First-principles data

crystal; symmetry; experimental value; method; cell volume per atom [Å³ per atom]
hexagonal diamond Si; P63/mmc; Si (Fd-3m): volume 20.02 Å³/atom (diffraction); DFT-PBEsol; 20.1